* VCoSi (F-43m): DFT-r2SCAN a 5.381 angstrom, D_calc 5.880 g cm⁻³, average nearest-neighbor distance ⟨d_NN⟩ 2.330 angstrom
* Cs2LiCrF6 (P-3m1): PBE+U a 6.361 angstrom, c lattice constant 5.194 angstrom; vs measured: a = 6.248, c = 5.106 Å (2L elpasolite, Cs2LiGaF6 type)
* Mn3PO4F3 (R3): PBE+U a 12.94 angstrom, c lattice constant 4.162 angstrom
* InVSe4 (Pmn21), +1.6% biaxial strain in the (001) plane: PBE+D3(BJ) a 3.520 angstrom, lattice constant b 6.846 angstrom, c lattice constant 11.13 angstrom, D_calc 5.962 g cm⁻³, average nearest-neighbor distance ⟨d_NN⟩ 2.520 angstrom, min. V–1NN distance 2.415 angstrom
* Hf2Ti4C3N3 (Cm): DFT-r2SCAN a 16.05 angstrom, lattice constant b 3.115 angstrom, c lattice constant 5.393 angstrom, D_calc 8.188 g cm⁻³, average nearest-neighbor distance ⟨d_NN⟩ 2.172 angstrom, β (conventional cell) 109.6 °
* TiMo2NbS8 (P3m1), under biaxial strain of +2% in the (0001) plane: PBE+D3(BJ) a 3.286 angstrom, c lattice constant 23.64 angstrom, D_calc 4.426 g cm⁻³, average nearest-neighbor distance ⟨d_NN⟩ 2.436 angstrom, min. S–1NN distance 2.418 angstrom, longest S bond length in the first coordination shell 2.466 angstrom
* Li2NbBiO6 (R3), under biaxial strain of +2.4% in the (0001) plane: DFT-PBEsol a 5.468 angstrom, c lattice constant 28.84 angstrom, D_calc 5.492 g cm⁻³, average nearest-neighbor distance ⟨d_NN⟩ 1.980 angstrom, min. Nb–1NN distance 1.851 angstrom, longest Nb bond length in the first coordination shell 1.882 angstrom
* Li5NCl2 (R-3m), at 3 GPa: DFT-PBEsol a 3.536 angstrom, c lattice constant 27.61 angstrom, D_calc 1.993 g cm⁻³, average nearest-neighbor distance ⟨d_NN⟩ 2.136 angstrom, min. Li–1NN distance 1.879 angstrom, longest Li bond length in the first coordination shell 2.484 angstrom
* Cr3Fe3Ga2C2 (P-4m2): DFT-PBE a 3.816 angstrom, c lattice constant 7.687 angstrom, D_calc 7.223 g cm⁻³, average nearest-neighbor distance ⟨d_NN⟩ 2.061 angstrom
* CdMnTi2O6 (R3): DFT-PBE a 5.232 angstrom, c lattice constant 14.64 angstrom, D_calc 5.155 g cm⁻³, average nearest-neighbor distance ⟨d_NN⟩ 1.948 angstrom
* SnGe3Te4 (Cmmm): DFT-PBE a 8.651 angstrom, lattice constant b 12.22 angstrom, c lattice constant 4.319 angstrom, D_calc 6.159 g cm⁻³, average nearest-neighbor distance ⟨d_NN⟩ 3.020 angstrom
* Ta2NbN3 (P-62m): DFT-PBEsol a 5.184 angstrom, c lattice constant 2.895 angstrom, D_calc 12.25 g cm⁻³, average nearest-neighbor distance ⟨d_NN⟩ 2.082 angstrom, min. N–1NN distance 2.046 angstrom, longest N bond length in the first coordination shell 2.152 angstrom
* PtO2 (platinum dioxide), two-dimensional crystal: DFT-PBE a 3.148 angstrom, average nearest-neighbor distance ⟨d_NN⟩ 2.047 angstrom, thickness t measured between outermost atomic centres 1.885 angstrom
* RbAu (rubidium auride) (Pm-3m): DFT-PBEsol a 4.038 angstrom, D_calc 7.122 g cm⁻³, average nearest-neighbor distance ⟨d_NN⟩ 3.497 angstrom; vs measured: a = 4.105 Å (CsCl type), density = 6.78 g/cm³ (CsCl type)
* CoCuSb6 (Pmn2_1): PBE+D3(BJ) a 4.018 angstrom, lattice constant b 8.235 angstrom, c lattice constant 10.88 angstrom, D_calc 7.866 g cm⁻³, average nearest-neighbor distance ⟨d_NN⟩ 2.625 angstrom, min. Co–1NN distance 2.603 angstrom
* ordered Hf0.8Zr0.2O2 (C2/m), at a pressure of 5 GPa: DFT-PBEsol a 11.72 angstrom, lattice constant b 3.535 angstrom, c lattice constant 8.660 angstrom, D_calc 10.26 g cm⁻³, average nearest-neighbor distance ⟨d_NN⟩ 2.157 angstrom, min. Hf–1NN distance 2.152 angstrom
* In2Ga3AlN6 (Cm): DFT-PBEsol a 17.16 angstrom, lattice constant b 3.276 angstrom, c lattice constant 5.672 angstrom, D_calc 6.068 g cm⁻³, average nearest-neighbor distance ⟨d_NN⟩ 1.950 angstrom, β (conventional cell) 109.3 °
* NbRuB (P-62m), ε_[11-20] = +3%, uniaxial: DFT-PBE a 6.339 angstrom, c lattice constant 3.178 angstrom, D_calc 9.082 g cm⁻³, average nearest-neighbor distance ⟨d_NN⟩ 2.357 angstrom, min. Ru–1NN distance 2.217 angstrom, longest Ru bond length in the first coordination shell 2.818 angstrom
* monoclinic indium germanate, at a pressure of 15 GPa: DFT-PBEsol a 6.574 angstrom, lattice constant b 8.239 angstrom, c lattice constant 4.829 angstrom, D_calc 6.267 g cm⁻³, average nearest-neighbor distance ⟨d_NN⟩ 1.790 angstrom, min. Ge–1NN distance 1.719 angstrom; vs measured: In2Ge2O7 (C2/m): a = 6.647, b = 8.773, c = 4.918 Å (300 K, X-ray diffraction, on the paper's own axes)
* NaPt3B (P6/mmm): DFT-PBEsol a 5.532 angstrom, c lattice constant 5.511 angstrom, D_calc 14.07 g cm⁻³, average nearest-neighbor distance ⟨d_NN⟩ 2.265 angstrom; vs measured: a = 5.547, c = 5.504 Å (diffraction)
* Bi2Te2S (R-3m), under biaxial strain of +1.2% in the (0001) plane: PBE+D3(BJ) a 4.298 angstrom, c lattice constant 28.98 angstrom, D_calc 7.579 g cm⁻³, average nearest-neighbor distance ⟨d_NN⟩ 3.021 angstrom, min. Te–1NN distance 3.048 angstrom, longest Te bond length in the first coordination shell 3.048 angstrom; vs measured: unstrained Bi2Te2S (tetradymite, R-3m): a = 4.238, c = 29.589 Å, density = 7.3 g/cm³ (natural mineral)
* GeSi2O6 (C222), at a pressure of 2 GPa: DFT-PBEsol a 5.117 angstrom, lattice constant b 8.969 angstrom, c lattice constant 5.651 angstrom, D_calc 2.878 g cm⁻³, average nearest-neighbor distance ⟨d_NN⟩ 1.625 angstrom, mean distance d_avg of the 4 nearest atoms from the Ge site 1.725 angstrom
* ZrTiInN (P-6m2): DFT-PBE a 3.193 angstrom, c lattice constant 14.59 angstrom, D_calc 6.907 g cm⁻³, average nearest-neighbor distance ⟨d_NN⟩ 2.396 angstrom, min. N–1NN distance 2.117 angstrom, longest N bond length in the first coordination shell 2.274 angstrom
* LiSr2Ge3 (Pnnm), -1% uniaxial strain along [010]: DFT-PBEsol a 11.03 angstrom, lattice constant b 11.62 angstrom, c lattice constant 4.569 angstrom, D_calc 4.538 g cm⁻³, average nearest-neighbor distance ⟨d_NN⟩ 2.766 angstrom, min. Li–1NN distance 2.767 angstrom